Computed values

## TiO2 (space group C2/m)
r²SCANh results
calculated least direct gap: 4.41 eV
density: 3.45 g/cm³
energy above competing phases: 56 meV/atom
measured: TiO2 (anatase, I41/amd): smallest direct gap 3.98 eV (experiment quoted from earlier work); TiO2 (rutile, P42/mnm): density 4.24 g/cm³ (specific gravity)

## tetragonal Sc(OH)₂Br (space group P4₂2₁2)
r²SCAN+rVV10 results
density: 3.40 g/cm³
energy above competing phases: 39 meV/atom
cohesive energy: 4.73 eV/atom